Calculated properties

## sodium cobalt sulfide Na₂CoS₂ [P4̄m2]
r²SCAN results
formation energy: -0.90 eV per atom

## lithium manganese nickel phosphide Li₃Mn₂NiP₃ [P4/nmm]
r²SCAN results
formation energy: -0.70 eV per atom

## HfOsIrSn intermetallic [F4̄3m]
GGA-PBE results
formation energy: -0.29 eV per atom

## Y₃NiPd₂Al₃ intermetallic [P6̄2m]
r²SCAN results
formation energy: -0.82 eV per atom

## potassium niobium chloride KNbCl₆ [C2/c]
r2SCAN+rVV10 results
formation energy: -1.80 eV per atom

## NO₃Cl [P2₁/m]
r2SCAN+D4 results
formation energy: -0.10 eV per atom

## LiCoO2 [Pmma]
r²SCAN results
formation energy: -1.70 eV per atom
measured: LiCoO2 (R-3m): formation enthalpy = -679.6 kJ/mol (powder, 300 K)

## cerium iridium beryllium silicide CeIr₂BeSi [P4/nmm]
GGA-PBE results
formation energy: -0.84 eV per atom

## bismuth thorium telluride Bi₂Th₃Te₅ [I4̄3m]
r2SCAN+rVV10 results
formation energy: -0.87 eV per atom

## LaNiGa3 [I4mm]
r²SCAN results
formation energy: -0.67 eV per atom

## lithium vanadium oxide LiVO₂ [Cm], without spin polarization
r2SCAN+U results
formation energy: -2.35 eV per atom

## cesium indium bromide Cs₃InBr₆ [P2₁/c]
GGA-PBE results
formation energy: -1.46 eV per atom

## Li₃CaMg₂Bi₃ intermetallic [Imm2]
HSE results
formation energy: -0.61 eV per atom

## KNbS2 [P63/mmc]
HSE06+D3 results
formation energy: -1.45 eV per atom

## Li₂Si₂Se₅ [P2₁]
r2SCAN+rVV10 results
formation energy: -0.82 eV per atom

## EuW₂Si₂N [P4/mmm]
r²SCAN results
formation energy: -0.50 eV per atom